tellurium tetrafluoride in P4_1 | r2SCAN+rVV10 | average volume per atom 20.8 Å^3/atom; vs expt.: TeF4 (P212121): volume = 16.07 Å³/atom (diffraction)
Fe2TiSi in Fm-3m | r²SCAN | net magnetic moment μ 0.00 Bohr magnetons per atom